According to SevenNet-0 (machine-learned potential), V₅Cr₃ (space group R32) has a bulk modulus of 262 GPa.

According to hybrid DFT (HSE06), YZrBi (space group P4/nmm) has a bulk modulus of 81 GPa.

According to DFT-PBEsol, LaTeF (space group P4/nmm) has a bulk modulus of 76 GPa.

At the LC-ωPBE level, Ga₄PAs₂Sb (space group I4̄) shows a bulk modulus of 90 GPa.

At the DFT-PBEsol level, Zr₂BTe (space group R3̄m) shows a bulk modulus of 124 GPa.

According to DFT-PBEsol, RuSi (ruthenium monosilicide) (space group Pnma) has a bulk modulus of 242 GPa.

At the DFT-PBEsol level, Ba₂ScVO₆ (space group Fm3̄m) shows a bulk modulus of 164 GPa.

At the hybrid DFT (HSE06) level, Co₄HfNbSi₄ (space group Cmmm) shows a bulk modulus of 221 GPa.

According to PET-OMat-S (machine-learned potential), SrHfAs2O8 (space group P-3m1) has a bulk modulus of 65 GPa.

At the PET-MAD-S 1.6 (machine-learned potential) level, HfAuIn (space group Cmcm) shows a bulk modulus of 90 GPa.

At the DFT-PBEsol level, Lu2TaBiO8 (space group C2) shows a bulk modulus of 148 GPa.

According to MACE-MPA-0 (machine-learned potential), La₂AlSi (space group Pmc2₁) has a bulk modulus of 48 GPa.

According to SevenNet-0 (machine-learned potential), LiSr₂CuO₄ (space group P4/mmm) has a bulk modulus of 87 GPa.

At the optB88-vdW level, Cs2SrSn2Se2S2 (space group C2/m) shows a bulk modulus of 21 GPa.

According to MACE-MPA-0 (machine-learned potential), NbVW (space group P3m1) has a bulk modulus of 236 GPa.

According to DFT-PBEsol, KNa₂P (space group Pmmn) has a bulk modulus of 17 GPa.

In the lab, MgWO4 (P2/c) shows a bulk modulus of 144 GPa (single crystal, high-pressure single-crystal diffraction of Macavei and Schulz). According to DFT (r2SCAN), MgWO₄ (magnesium tungstate) (space group Cmcm) has a bulk modulus of 66 GPa.

According to SevenNet-0 (machine-learned potential), TiWRhAl₃ (space group Amm2) has a bulk modulus of 165 GPa.

At the DFT-PBEsol level, BaSrCa2O2Se2 (space group P3m1) shows a bulk modulus of 50 GPa.

At the BLYP+SOC level, Fr₂Cs₂CuBr₃ (space group Cmmm) shows a bulk modulus of 7 GPa.

According to MACE-MPA-0 (machine-learned potential), ZnTa₂O₆ (zinc tantalate) (space group C2) has a bulk modulus of 93 GPa.

At the DFT-PBEsol level, MgTlBi (space group F4̄3m) shows a bulk modulus of 38 GPa.

At the PET-OMAD-S (machine-learned potential) level, SrCa₂Te₃ (space group P3̄m1) shows a bulk modulus of 35 GPa.

According to hybrid DFT (HSE06), AuSbAs (space group P3m1) has a bulk modulus of 87 GPa.

According to HSE06+D3(BJ), Si₃GeS₄Se₄ (space group P1) has a bulk modulus of 19 GPa.

At the DFT-PBEsol level, ZrRuSn (space group P-62m) shows a bulk modulus of 167 GPa.

At the rVV10 level, ScBrI₂ (space group C2/m) shows a bulk modulus of 22 GPa.

According to DFT-PBEsol, CaPd2Zn2 (space group I4/mmm) has a bulk modulus of 86 GPa.

According to DFT-PBEsol, Al₃GaP₂AsSb (space group Pmm2) has a bulk modulus of 72 GPa.

According to DFT-PBEsol, V₅Pt (space group Cmmm) has a bulk modulus of 224 GPa.

According to DFT-PBEsol, La₄Zr₄BiPb₃ (space group I4mm) has a bulk modulus of 65 GPa.

At the DFT-PBEsol level, BaEu₄Li (space group P4/mmm) shows a bulk modulus of 14 GPa.